Computed values

Formula, Symmetry, experimental value, Method, Spin-only saturation magnetization μ₀M_s [T]
intermetallic ZrMn₂Al₅, I4/mmm, -, r2SCAN + SOC, 0.53
intermetallic WCrMnGa, F4̄3m, -, r2SCAN + SOC, 0.45
CaAcMo₂O₈ (calcium actinium molybdenum oxide), I4̄, -, r2SCAN + SOC, 0.07
EuAl2Se2S2, Cccm, -, r2SCAN + SOC, 0.48
intermetallic ScCo₆Zn₆, Immm, -, r2SCAN + SOC, 0.59
intermetallic MnNiCuIn, F4̄3m, -, r2SCAN + SOC, 0.89
cubic inverse Heusler Mn₂RhSn, -, "Mn2RhSn (inverse tetragonal Heusler, I-4m2): saturation moment per atom 0.4925 μB (1.8 K, SQUID magnetometry)", r2SCAN + SOC, 0.05
Th6Mn23-type Lu₆Fe₂₃, -, -, r2SCAN + SOC, 1.49
intermetallic FeRuPtGa, F4̄3m, -, r2SCAN + SOC, 0.95
intermetallic MnRhZnGa, F4̄3m, -, r2SCAN + SOC, 0.80
TiFe4Ga, F-43m, -, r2SCAN + SOC, 1.09
LiSrMoF₆ (lithium strontium molybdenum fluoride), P312, -, r2SCAN + SOC, 0.27
CeMn₂UO₈ (cerium manganese uranium oxide), I4̄, -, r2SCAN + SOC, 0.64
intermetallic Ni₇Pt, Fm3̄m, -, r2SCAN + SOC, 0.71
Ti₃CrB₄ (titanium chromium boride), Pmmm, -, r2SCAN + SOC, 0.18
Pb₂GdAl₃O₈ (lead gadolinium aluminum oxide), Pn3̄m, -, r2SCAN + SOC, 0.38
intermetallic Rh₂FeGa, Fm3̄m, -, r2SCAN + SOC, 0.97
Fe₃Ni₁₂Ge (iron nickel germanide), P4/mmm, -, r2SCAN + SOC, 1.13
intermetallic Co₃Zn₄, I4/mmm, -, r2SCAN + SOC, 0.67
half-Heusler MnPtSb, -, "saturation magnetisation 0.691 T (bulk value, approximate)", r2SCAN + SOC, 0.80
Ti5Mn4In, P4/mmm, -, r2SCAN + SOC, 0.17
CaInMoF₆ (calcium indium molybdenum fluoride), P3̄1c, -, r2SCAN + SOC, 0.21
CuMnS₂ (copper manganese sulfide), P4̄m2, -, r2SCAN + SOC, 0.62
LaAg6F12, R-3, -, r2SCAN + SOC, 0.12
intermetallic TaCoNi₄, F4̄3m, -, r2SCAN + SOC, 0.36
Co₁₂In₄C₃ (cobalt indium carbide), P4/mmm, -, r2SCAN + SOC, 0.13
ZnV₄S₈ (zinc vanadium sulfide), F4̄3m, -, r2SCAN + SOC, 0.30
YFe2Co2, I4/mmm, -, r2SCAN + SOC, 1.19
YV4Fe8, I4/mmm, -, r2SCAN + SOC, 0.73
intermetallic Fe₃Zn₅, Cmmm, -, r2SCAN + SOC, 0.83
AgInCr₄Se₈ (silver indium chromium selenide), F4̄3m, -, r2SCAN + SOC, 0.45
Ba₄CeV₃O₁₂ (barium cerium vanadium oxide), Im3̄m, -, r2SCAN + SOC, 0.13